crystal; space group; theory; remark; result; measured
ordered CaZn₀.₅Hg₀.₅As; Cm; r2SCAN; -; "theoretical density 5.667 g/cm³; average nearest-neighbour interatomic distance 2.717 Å; Zn–neighbour distance averaged over the 4 closest atoms 2.600 Å; Hg–neighbour distance averaged over the 4 closest atoms 2.799 Å"; -
Na₂FrAsSe₄; I-42m; r2SCAN; -; "theoretical density 4.144 g/cm³; average nearest-neighbour interatomic distance 2.654 Å; unit-cell parameter a 7.588 Å; lattice parameter c 9.185 Å; average distance from the Se site to the atoms in its nearest-neighbour shell 2.327 Å"; -
YNa₂SbTe₄; P2/m; r2SCAN; -; "theoretical density 5.000 g/cm³; average nearest-neighbour interatomic distance 3.128 Å; unit-cell parameter a 7.695 Å; unit-cell parameter b 4.417 Å; lattice parameter c 7.914 Å; conventional unit-cell parameter β 108.7 degrees"; -
Ta2Se; P4/nmm; r2SCAN; -; "theoretical density 12.50 g/cm³; average nearest-neighbour interatomic distance 2.732 Å; unit-cell parameter a 3.375 Å; lattice parameter c 10.29 Å; ⟨d⟩ from the Ta site to its 10 NNs 2.885 Å"; a = 3.375, c = 9.832 Å
ScGaRb₂O₄; P2/m; r2SCAN; -; "theoretical density 5.225 g/cm³; average nearest-neighbour interatomic distance 2.271 Å; unit-cell parameter a 5.504 Å; unit-cell parameter b 3.175 Å; lattice parameter c 6.624 Å; conventional unit-cell parameter β 106.3 degrees"; -
CsRbK2Au2Bi2; Pm; r2SCAN; -; "theoretical density 5.866 g/cm³; average nearest-neighbour interatomic distance 3.153 Å; unit-cell parameter a 6.601 Å; unit-cell parameter b 7.088 Å; lattice parameter c 7.132 Å; conventional unit-cell parameter β 109.9 degrees"; -
Al₂GaP₂N; Imm2; r2SCAN; -; "theoretical density 3.293 g/cm³; average nearest-neighbour interatomic distance 2.168 Å; unit-cell parameter a 3.613 Å; unit-cell parameter b 3.667 Å; lattice parameter c 15.20 Å; ⟨d⟩ from the N site to its 4 NNs 2.047 Å"; -
IrRhZnSi; F-43m; r2SCAN; -; "theoretical density 12.46 g/cm³; average nearest-neighbour interatomic distance 2.562 Å; unit-cell parameter a 5.917 Å; ⟨d⟩ from the Si site to its 8 NNs 2.562 Å"; -
ordered Cd₂PdGa₀.₅Al₀.₅; P-6m2; r2SCAN; -; "theoretical density 8.560 g/cm³; average nearest-neighbour interatomic distance 2.709 Å; unit-cell parameter a 4.397 Å; lattice parameter c 8.797 Å; ⟨d⟩ from the Cd site to its 11 NNs 2.936 Å"; -
TaPd2Zn; Fmmm; r2SCAN; -; "theoretical density 12.68 g/cm³; average nearest-neighbour interatomic distance 2.759 Å; Ta–neighbour distance averaged over the 12 closest atoms 2.771 Å"; -
Al₄Ag; I4/m; r2SCAN; -; "theoretical density 4.390 g/cm³; average nearest-neighbour interatomic distance 2.810 Å; unit-cell parameter a 6.348 Å; lattice parameter c 4.051 Å; ⟨d⟩ from the Ag site to its 12 NNs 2.850 Å"; -
VTa₃O₁₀; P1; HSE06; -; "theoretical density 7.699 g/cm³; average nearest-neighbour interatomic distance 1.830 Å; unit-cell parameter a 4.829 Å; unit-cell parameter b 5.482 Å; lattice parameter c 6.709 Å; Ta–neighbour distance averaged over the 6 closest atoms 1.995 Å"; -
RuW₄; I4/m; r2SCAN; -; "theoretical density 17.89 g/cm³; average nearest-neighbour interatomic distance 2.694 Å; unit-cell parameter a 7.040 Å; lattice parameter c 3.132 Å; ⟨d⟩ from the Ru site to its 14 NNs 2.907 Å"; -
GaLiSi₂O₆; C222; HSE06; -; "theoretical density 2.838 g/cm³; average nearest-neighbour interatomic distance 1.668 Å; unit-cell parameter a 5.303 Å; unit-cell parameter b 9.198 Å; lattice parameter c 5.490 Å; ⟨d⟩ from the Ga site to its 4 NNs 1.824 Å"; -
SnMnZn; P4/nmm; r2SCAN; not the ground state; "theoretical density 7.252 g/cm³; average nearest-neighbour interatomic distance 2.701 Å; unit-cell parameter a 4.155 Å; lattice parameter c 6.341 Å; ⟨d⟩ from the Zn site to its 9 NNs 2.808 Å"; -
ordered Ba₀.₂₅Sr₀.₂₅Ca₀.₅N₂; P2; r2SCAN; -; "theoretical density 3.893 g/cm³; average nearest-neighbour interatomic distance 1.628 Å; unit-cell parameter a 6.570 Å; unit-cell parameter b 4.102 Å; lattice parameter c 6.795 Å; conventional unit-cell parameter β 103.7 degrees"; -